monoclinic FePSe (space group P21/c) / HSE12s / calculated largest energy gap near the Fermi level: 0.688 eV
rhombohedral HgCrF6 (space group R-3) / B1WC (remark: doubtful) / calculated largest energy gap near the Fermi level: 2.253 eV
monoclinic InAl3N4 (space group P21), P-on-N substitution (P(N)) (site 1 of 4), 1/16 substitution / HISS / calculated largest energy gap near the Fermi level: 4.010 eV / calculated energy separation between the highest filled and lowest empty states: 4.010 eV
rhombohedral Mg2Cd4ZnSe7 (space group R3m), neutral Se-site vacancy (V(Se)) (site 4 of 7), 42 atoms per supercell / r2SCAN+D4 / calculated largest energy gap near the Fermi level: 1.406 eV / calculated energy separation between the highest filled and lowest empty states: 1.406 eV
cubic ZnCo2O4 (space group Fd-3m) / DD-r2SCANH / calculated largest energy gap near the Fermi level: 2.940 eV / calculated energy separation between the highest filled and lowest empty states: 2.940 eV [measured: ZnCo2O4 (Fd-3m): optical gap = 2.26 eV (film, optical transmission)]
LiAgCl2 (space group P-4m2) / DD-PBE0 / calculated largest energy gap near the Fermi level: 5.662 eV / calculated energy separation between the highest filled and lowest empty states: 5.662 eV
tetragonal Mg2CdZnO4 (space group P4/mmm), neutral Cd-site vacancy (V(Cd)), 32 atoms per supercell / HSE (remark: doubtful: the moment doesn't fit the electron count, so bands are partly filled on this k-mesh) / calculated largest energy gap near the Fermi level: 1.837 eV / calculated energy separation between the highest filled and lowest empty states: 0.000 eV / total magnetization of the cell: 1.5 Bohr magnetons / highest spin magnetic moment among all atomic sites: 0.207 Bohr magnetons
Cd5Hg3Se4Te4 (space group Pm), Zn substituting for Hg (site 1 of 3), 1 in 6 / GW (G₀W₀@r2SCAN) / calculated largest energy gap near the Fermi level: 0.520 eV / calculated energy separation between the highest filled and lowest empty states: 0.520 eV
hexagonal RbScSe2O6 (space group P63mc) / r2SCAN+rVV10 / calculated largest energy gap near the Fermi level: 4.761 eV / calculated energy separation between the highest filled and lowest empty states: 4.761 eV [measured: optical gap = 4.9 eV (298 K, UV-vis diffuse reflectance)]
trigonal Ba2H3I (space group P-3m1) / r2SCAN0 / calculated largest energy gap near the Fermi level: 4.104 eV / calculated energy separation between the highest filled and lowest empty states: 4.104 eV
tetragonal Li4SSe (space group P4/mmm) / N12 / calculated largest energy gap near the Fermi level: 2.972 eV / calculated energy separation between the highest filled and lowest empty states: 2.972 eV
rock salt CdS, Lu-on-Cd substitution (Lu(Cd)), with 6.25% lutetium / HSE / calculated largest energy gap near the Fermi level: 1.210 eV / calculated energy separation between the highest filled and lowest empty states: 0.000 eV [measured: undoped CdS (phase not stated): band gap = 2.42 eV (direct, bulk)]
WMoS4, 2D slab / GGA-PBEsol / calculated largest energy gap near the Fermi level: 1.811 eV / calculated energy separation between the highest filled and lowest empty states: 1.811 eV
trigonal K2PtC6N6 (space group P-31m) / HSE12 / calculated largest energy gap near the Fermi level: 7.818 eV / calculated energy separation between the highest filled and lowest empty states: 7.818 eV
orthorhombic Na5InO4 (space group Pmmn), S-on-O substitution (S(O)) (site 1 of 2), 1/16 substitution / optB88-vdW / calculated largest energy gap near the Fermi level: 1.800 eV / calculated energy separation between the highest filled and lowest empty states: 1.800 eV
tetragonal RbSn2Cl5 (space group I4/mcm) / r²SCAN / calculated largest energy gap near the Fermi level: 3.284 eV / calculated energy separation between the highest filled and lowest empty states: 3.284 eV
rhombohedral In2Ga5P3Sb4 (space group R3m) / HSE / calculated largest energy gap near the Fermi level: 0.257 eV / calculated energy separation between the highest filled and lowest empty states: 0.257 eV
TiS2 (space group I41/amd), Ru substituting for Ti, 1 in 8 / HSE (remark: doubtful: the moment doesn't fit the electron count, so bands are partly filled on this k-mesh) / calculated largest energy gap near the Fermi level: 0.265 eV / calculated energy separation between the highest filled and lowest empty states: 0.000 eV / total magnetization of the cell: 1 Bohr magnetons / highest spin magnetic moment among all atomic sites: 0.840 Bohr magnetons [measured: undoped TiS2 (C6, P-3m1): optical gap = 0.7 eV (298 K, Ti1+xS2, x near 0)]
orthorhombic In4ClI3 (space group Cmmm), Pd-on-In substitution (Pd(In)) (next to 1 Cl and 5 I), 1/16 substitution / HSE (remark: doubtful: the cells may differ in a second way, such as a distortion that only some of them made, so their differences needn't come from the stated change) / calculated largest energy gap near the Fermi level: 1.194 eV / calculated energy separation between the highest filled and lowest empty states: 1.194 eV
Ga2GeO5 (space group Pnnm), W substituting for Ge, 1 in 4 / HSE / calculated largest energy gap near the Fermi level: 3.219 eV / calculated energy separation between the highest filled and lowest empty states: 0.907 eV / total magnetization of the cell: 2 Bohr magnetons
monoclinic SiO2 (space group C2), vanadium-on-Si substitution (site 4 of 4), with 12.5% vanadium / HSE (remark: doubtful) / calculated largest energy gap near the Fermi level: 2.933 eV [measured: undoped SiO2 (phase not stated): band gap = 9.0 eV (300 K)]
monoclinic AlBrI2 (space group Cm), neutral Al interstitial (Al(i)), 36 atoms per supercell / rVV10 / calculated largest energy gap near the Fermi level: 1.124 eV / calculated energy separation between the highest filled and lowest empty states: 0.124 eV
SnGeSi10 (space group Pmm2), P substituting for Si (site 8 of 10), 1 in 20 / HSE / calculated largest energy gap near the Fermi level: 0.652 eV / calculated energy separation between the highest filled and lowest empty states: 0.000 eV
triclinic HgZn5Se6 (space group P1) / PBEsol+D3 / calculated largest energy gap near the Fermi level: 0.765 eV / calculated energy separation between the highest filled and lowest empty states: 0.765 eV